{"compound": "Ag2PdO2", "space_group": "Immm", "experimental value": "volume = 13.56 Å³/atom (diffraction)", "method": "rev-vdW-DF2", "volume per atom [Å^3/atom]": 14}
{"compound": "hexagonal close-packed lutetium", "method": "vdW-DF-cx", "local spin moment on Lu [μB]": 0.00}
{"compound": "Ba2TbNbO6", "space_group": "No. 87", "experimental value": "volume = 15.19 Å³/atom (diffraction)", "method": "revPBE", "volume per atom [Å^3/atom]": 16}
{"compound": "Cs2HfF6 (cesium hexafluorohafnate)", "space_group": "No. 164", "method": "B3LYP", "remark": "the highest polar mode's", "zone-center transverse-optic mode frequency ωTO [cm⁻¹]": 458}
{"compound": "awaruite (FeNi3)", "experimental value": "ordered moment = 2.97 μB (Cu3Au type (L1_2), for Fe, 298 K, neutron diffraction and magnetization), ordered moment = 0.6 μB (for Ni, ordered alloy, neutron diffraction and magnetization)", "method": "vdW-DF2", "local spin moment on Fe [μB]": 2.92, "local spin moment on Ni [μB]": 0.68}
{"compound": "zircon gadolinium vanadate", "experimental value": "volume = 13.63 Å³/atom (diffraction)", "method": "PBE0", "volume per atom [Å^3/atom]": 14}
{"compound": "ScSI", "space_group": "Pmmn", "method": "PBE0", "computed energy band gap [eV]": 3.6}
{"compound": "monoclinic copper germanium sulfide", "method": "r2SCAN+D4", "orientation-averaged shear modulus G [GPa]": 37.2, "Young's modulus (isotropic average) [GPa]": 97.5, "orientation-averaged Poisson's ratio": 0.310, "elastic stiffness constant C11 [GPa]": 149, "elastic stiffness constant C12 [GPa]": 59.6, "elastic stiffness constant C13 [GPa]": 50.5}